Computed values

1. Mn2FeGe3 in P212121: r²SCAN V/N 13.7 A^3/atom
2. L12 TaRh3 in Pm-3m: r²SCAN net magnetization 0.00 μ_B/atom
3. KC3O5N4H in P-1: r²SCAN mass per unit volume 2.04 g/cc, energy above the convex hull of competing phases 711 meV per atom, cohesive energy Ec 4.53 eV atom⁻¹
4. IrRuO4 in Cmmm: r²SCAN shear modulus 107.7 GPa, modulus of elasticity 287 GPa
5. B13C2 in R-3m: r²SCAN bulk modulus K 229 GPa [experiment: bulk modulus 222 GPa (trigonal boron carbide, ordered, single crystal, 293 K, single-crystal XRD in diamond anvil cell)]
6. BeCaSi2As4 in I-4: diffusion Monte Carlo on cohesion (with LDA's fixed nodes, against r2SCAN) change in cohesive energy on going from DFT to diffusion QMC -0.13 eV atom⁻¹
7. actinium oxyfluoride in F-43m: r2SCAN+rVV10 relative energy of the PbFCl-type structure 49 meV per atom
8. L10 GaMn in P4/mmm: revTPSS V/N 12.9 A^3/atom
9. t-selenium(11-20) surface: r2SCAN+rVV10 surface energy σ 0.21 J/m^2 [experiment: Se (P3121): mean surface energy 0.291 J/m² (sessile drop)]
10. NiGeO3 in R-3: r²SCAN V/N 9.6 A^3/atom
11. Cs2GeSe3 in C2/m: r2SCAN+rVV10 V/N 37.0 A^3/atom
12. In3NbTi4 in I4/mmm: r²SCAN bulk modulus K 117 GPa
13. ScLiGe in P4/nmm: r²SCAN bulk modulus K 64 GPa
14. RuAs in Pnma: the RPA on formation and cohesion (on r2SCAN's orbitals) (remark: from grey As) RPA-calculated E_form -0.31 eV atom⁻¹
15. dizirconium silicide in I4/mcm: r²SCAN line resistivity at 8 nm linewidth and 300 K (square cross-section, r2SCAN) 20.0 μΩ cm
16. Cr5SiB2 in I4/mcm: r²SCAN max. atomic moment 1.62 μ_B, μ0M 0.00 T, Fermi-level spin polarization magnitude 0.00 %
17. SnPtZr in F-43m: HSE06 V/N 21.4 A^3/atom
18. Na3BiO4 in P2/c: AMSET (on r2SCAN's bands) electron mobility in the cell 42.4 cm² V⁻¹ s⁻¹, hole drift mobility in the PV cell 1.0 cm² V⁻¹ s⁻¹
19. SnZnSbP in Cc: r2SCAN+rVV10 net magnetization 0.00 μ_B/atom
20. MoZnN2 in P6_3mc: HSE06 calculated minimum direct energy gap 2.04 eV
21. FeTa2B2 in P4/mbm: r²SCAN r²SCAN-calculated μ_0M_s 0.00 T
22. CoB in Pnma: the RPA on the bulk modulus (on r2SCAN's orbitals) B_RPA 313.9 GPa
23. Ga2MgTe2S2 in R-3m: AFQMC on cohesion (with the RPA's size correction) AFQMC atomization energy per atom 3.512 eV atom⁻¹, relative correlation contribution to the cohesive energy 40 %
24. Sr4Ba3O7 in R-3m: derived from diffusion Monte Carlo on cohesion (with LDA's fixed nodes) and from the RPA on formation and cohesion (on r2SCAN's orbitals) RPA underbinding in the cohesive energy 0.16 eV atom⁻¹